Computed values

With HSE06, we obtain for the point defect Sn_{Sb} (4-fold site) in Pd4Sr2PSb3 (space group P-4m2) (1/12 substitution) (remark: doubtful: it includes the strain energy of another functional's geometry) a ΔE_sub of 0.24 eV.
Calculations on the (110) surface plane of GaFeV2 (space group Ama2) (film thickness 9.3 Å) with BEEF-vdW (remark: doubtful: it includes the strain energy of another functional's geometry) yield a specific surface energy of 2.43 J/m^2.
With PBEsol, we obtain for the point defect Te_{Bi}^{0} in LiGeBiTe3 (space group P3m1) (supercell size: 24 atoms, reference: pure elements) a formation energy of 1.24 eV.
With SevenNet-l3i5 (machine-learned potential), we obtain for the (100) surface plane of ordered Hf0.5Ti0.5Ni (space group P21/m) (film thickness 14.2 Å) a specific surface energy of 1.47 J/m^2.
Calculations on the point defect Vac_{V}^{0} in a sheet of V2MgO2F8 (supercell of 26 atoms) with PBEsol (remark: doubtful) yield an electron affinity (EA) of 9.03 eV.
With PBEsol, we obtain for the point defect As_{Ge} (next to 3 Si and 1 Sn) in SnSi5Ge6 (space group P2) (1/12 substitution) a calculated energy gap between occupied and unoccupied states of 0.000 eV.
With r2SCAN, we obtain for Ac4O4BrCl3 (space group I4mm) a CBM effective mass of 0.52 m₀.
With GW (G0W0@r²SCAN), we obtain for molybdenum trioxide-II (space group P21/m) a calculated largest energy gap near the Fermi level of 3.512 eV and a calculated energy gap between occupied and unoccupied states of 3.512 eV. When MoO3 (orthorhombic alpha-MoO3, Pnma) is measured, the band gap is 3.2 eV.
With HSE06, we obtain for the (100) surface plane of Zn5Pd2Ir (space group I4/mmm) (film thickness 7.8 Å) a calculated band gap of 0.00 eV.
Calculations on the (100) surface plane of ZnAgAsO4 (space group I-4) (film thickness 12.4 Å) with HSE06 yield an E_vac − E_VBM of 7.54 eV.
Calculations on LaVO3 (space group Pnma) with EV93 (remark: not the ground state) yield an electronic DOS in a window of about ±0.4 eV centered on the Fermi energy of 0.467 states/eV per atom, a near-E_F spin polarization of 99.39 % and a maximum local spin moment of 1.788 μ_B. Experiment gives it an ordered moment of 1.3 μB (distorted perovskite, for V, neutron scattering).
With HSE06, we obtain for the point defect Ga_{i}^{0} in Ga6P2AsSb3 (space group P1) (supercell size: 24 atoms, reference: pure elements) (remark: doubtful: it includes the strain energy of another functional's geometry) a formation energy of 2.23 eV.